AuCuGa4 (Pmn21) by PBE+D4 -> calculated band gap Eg 0.00 eV
Sr2ZrTiO6 (P4/mmm), P4/mmm order with 33% unlike pairs by TPSS -> calculated band gap Eg 1.95 eV
gadolinium(III) oxide (P-3m1, #164), keeping the La2O3 lattice by PBE0 -> calculated band gap Eg 5.63 eV [expt.: unstrained Gd2O3 (bixbyite, Ia-3): band gap = 5.3 eV]
AlIn4N6Sb (P3m1, #156), keeping the In4GaAlN6 lattice by HSE06 -> calculated band gap Eg 0.00 eV
cubic yttrium(III) oxide (Ia-3, #206) by HSE06@PBE -> calculated band gap Eg 5.79 eV [expt.: band gap = 5.5 eV]
ordered CdS0.25Te0.75 (Pm, #6), keeping the Sn4STe3 lattice by revTPSS -> calculated band gap Eg 0.15 eV
ordered W0.5Mo0.5Se2, nanosheet, under an in-plane biaxial strain of +3% by WC -> calculated band gap Eg 1.28 eV
magnesium germanium nitride (P3m1, #156), uniaxial strain ∥ [0001]: +1.6% by HSE06 -> calculated band gap Eg 1.19 eV [expt.: MgGeN2 (Pna21): band gap = 4.28 eV (film, optical transmittance)]
sodium niobium oxide (R3m, #160) by HSE06 -> calculated band gap Eg 3.89 eV [expt.: NaNbO3 (Pbcm): band gap = 3.4 eV (approximate typical value)]
Zn2PCl (P3m1), -1.2% biaxial strain in the (0001) plane by r²SCAN -> calculated band gap Eg 0.00 eV
ordered GeS0.125Se0.875 (Pm, #6), (001) plane strained biaxially by -1.5% by LAK -> calculated band gap Eg 0.73 eV
GeO8Zr3 (Pmm2, #25) by rSCAN -> calculated band gap Eg 2.60 eV